Simulation summary

Task: estimate the PBE result for TaTiRu2 [P4/mmm].
Answer: density of states within about 0.2 eV of the Fermi level 0.760 states/eV per atom and mean Fermi velocity 3.183 10⁵ m/s

Task: estimate the PBEsol result for P(Ge) (site 2 of 2) in Si3CGe2 [P3m1] (25% P doping).
Answer: lattice constant a 3.594 Å, lattice constant c 9.011 Å, mean distance from the doped site to its 4 nearest neighbours 2.283 Å and change in volume per atom -3.759 %

In experiments on GaTe0.5Se0.5 (alloy, monoclinic, C2/m), the band gap is 1.8 eV (nanostructure, photoluminescence).
Q: What does HSE06@PBE give for a free-standing 2D crystal of Ga2TeSe [P63mc] (number of layers: 2)?
A: The calculated band gap is 1.6 eV.

Task: estimate the PET-OMat-S (machine-learned potential) result for the (010) surface of Ni2GeSi [Pmn21] (d_slab = 5.3 Å).
Answer: surface energy 1.5 J/m2

Task: estimate the PBE result for Zr3Si3N8 [R3].
Answer: calculated widest gap near the Fermi level 2.461 eV and calculated gap between filled and empty levels 2.461 eV

Task: estimate the r2SCAN result for B20 CoSi [P213].
Answer: volume 11 Å³/atom

Task: estimate the revPBE result for the (10-11) surface of 3R-CaSi2 [R-3m] (19.4 Å film).
Answer: work function 3.7 eV

Task: estimate the r2SCAN result for the (11-20) surface of MoWN2 [P-6m2] (d_slab = 5.7 Å).
Answer: surface energy 2.0 J/m2

Task: estimate the PBE+D3(BJ) result for SbNbS4 [P-6m2].
Answer: density of states within about 0.4 eV of the Fermi level 0.542 states/eV per atom, shear modulus (Hill average) 18.65 GPa, Young's modulus (Hill average) 49.26 GPa, elastic constant C11 145.2 GPa, elastic constant C12 45.47 GPa and elastic constant C13 15.07 GPa

Q: What does PBEsol give for neutral Vac(O) (site 3 of 3) in GeSi2O6 [C2] (36-atom supercell, referenced to the pure elements)?
A: The defect formation energy is 4.1 eV.

Q: What does PBE+D3(BJ) give for BiSb3Se4Te2 [Pm]?
A: The calculated band gap is 0.3 eV.

Task: estimate the HSE06 result for a (001) thin film of Sc2InN3 (slab thickness ca. 10 Å, Miller indices {110} in the underlying cubic lattice, Y substitution at the outermost Sc positions).
Answer: electron affinity 1.9 eV

Q: What does PBE give for the (110) surface of L10 NiPd [P4/mmm] (d_slab = 9.6 Å)?
A: The mean distance to the nearest neighbour is 2.581 Å, the distance between the film's outermost nuclei is 7.750 Å and the shortest distance between two atoms is 2.528 Å.

Q: What does PBE give for the (100) surface of MnFe6 [C2/m] (d_slab = 10.1 Å) (remark: doubtful)?
A: The net moment is 1.4 μB/atom.

Task: estimate the PET-OMat-S (machine-learned potential) result for the (110) surface of NaCl-type LuSe (d_slab = 11.9 Å).
Answer: surface energy 0.6 J/m2

Q: What does PBEsol give for the (001) surface of Mo4GaSe8 [F-43m] (d_slab = 5.1 Å)?
A: The mean distance to the nearest neighbour is 2.436 Å, the distance between the film's outermost nuclei is 3.057 Å and the shortest distance between two atoms is 2.432 Å.

Q: What does r2SCAN give for layered LiCoO2?
A: The calculated widest gap near the Fermi level is 1.451 eV and the calculated gap between filled and empty levels is 1.451 eV.

Task: estimate the r2SCAN result for the (100) surface of Mg2Cu2SnSb [Pmn21] (d_slab = 8.7 Å).
Answer: work function 4.3 eV

Q: What does BLYP give for the (001) surface of alpha-ZrSi [Pnma] (d_slab = 7.9 Å)?
A: The density of states within about 0.2 eV of the Fermi level is 0.843 states/eV per atom.

Task: estimate the r2SCAN+D3(BJ) result for Cs2LiSbI4Br2 [Pm] (remark: doubtful: it includes the strain energy of another functional's geometry).
Answer: energy of mixing from Cs2LiSbBr6 and Cs2LiSbI6 in the Amm2 structure 1.039 meV/atom

Experimentally, bulk SiO2 (quartz, P3121) has a band gap of 9.0 eV (approximate).
Task: estimate the PBE0@PBE result for the (0001) surface of alpha-quartz SiO2 [P3121] (9.2 Å film).
Answer: calculated band gap 6.3 eV

Task: estimate the PBE result for CdSnO3 [C2/m] (remark: doubtful).
Answer: lattice constant a 12.58 Å

Task: estimate the PBE+D3 result for the (11-20) surface of Na3Li3Sb2 [P3m1] (5.1 Å film).
Answer: electron affinity 2.0 eV

Task: estimate the PBE0@PBE result for C(N) (next to 3 Ge) in Ge3Si3N8 [R3] (1 of 16 replaced) (remark: doubtful).
Answer: calculated widest gap near the Fermi level 3.075 eV